In experiments on PbI2 (P63mc), the optical gap is 2.58 eV (nanostructure, 3 layers, 3 nm, 4 K, exciton photoluminescence peak wavelength). According to DFT-LDA, a two-dimensional structure of 4H-plumbous iodide (1-layer slab) has a calculated lowest direct band-gap energy E_dir of 2.738 eV. According to OFR2, rhombohedral W3Mo3Al2 in R32, rhombohedral has a density of states N(E) averaged over approximately EF ± 0.4 eV of 0.406 states/eV per atom. According to HSE06 hybrid DFT, Pt_Pd in monoclinic SrPd4Al8 in C2/m, monoclinic (substituted fraction x = 1/8) has a substitution energy of -0.47 eV. At the r²SCAN+D3(BJ)-ATM level, a neutral O vacancy (next to 2 Mg and 2 Zn) in MgCdZn2O4 in Pmm2 (32-atom cell, from the pure elements) shows a defect formation energy of 5.19 eV. At the DFT (PBEsol) level, tetragonal Fe13Co2Pt in P4/mmm, tetragonal shows a M_tot per cell of 36.39 μB and a largest local magnetic moment (spin contribution) of 2.607 μB. In the lab, bulk Pb4SnSe4Te (alloy, Fm-3m) shows a band gap of 0.14 eV (300 K, handbook value). According to HSE06 hybrid DFT, rhombohedral Pb4SnSe4Te(11-20) surface in R-3m, rhombohedral (thickness t = 8.7 Å) has a calculated energy band gap of 1.42 eV. At the v2-sregTM level, monoclinic Nb2Te3(100) surface in C2/m, monoclinic (thickness t = 12.4 Å) shows a vacuum work function of 4.64 eV. According to DFT-LDA, cubic Be3CuS4 in P-43m, cubic (remark: doubtful: it includes the strain energy of another functional's geometry) has a ΔE_mix vs. F-43m BeS and F-43m CuS of 73.11 meV per atom. According to PET-OMAD-S (machine-learned potential), orthorhombic TiMo3 in Immm, orthorhombic has a ΔHf of -0.15 eV per atom. According to r²SCAN+rVV10, neutral W_i in monoclinic CuInW2O8 in P2, monoclinic (24-site supercell) has a M_tot per cell of 2 μB. According to WC, Mo substituting for Ti in Ti3Zn3N in Fd-3m (1 in 12) (remark: doubtful: it includes the strain energy of another functional's geometry) has a substitution energy of 0.89 eV. According to HSE06+D3(BJ), TaWS3Se in P1 has a density of states N(E) averaged over approximately EF ± 0.4 eV of 0.302 states/eV per atom. According to OFR2, NaPbIrH6 in F-43m has a CBM effective mass of 0.51 m₀. According to MACE-MPA-0 (machine-learned potential), monoclinic W2CoNi(010) surface in C2/m, monoclinic (thickness t = 4.2 Å) has a surface energy per unit area of 2.53 J/m^2. At the r²SCAN+D4 level, a neutral P vacancy (next to 1 Al, 2 Ga and 1 P) in GaAlP2 in P21/m (32-atom cell, from the pure elements) (remark: doubtful: it includes the strain energy of another functional's geometry) shows a defect formation energy of 2.99 eV. At the r²SCAN+rVV10 level, orthorhombic WIrCo2(010) surface in Cmcm, orthorhombic (thickness t = 8.9 Å) shows a vacuum work function of 5.05 eV.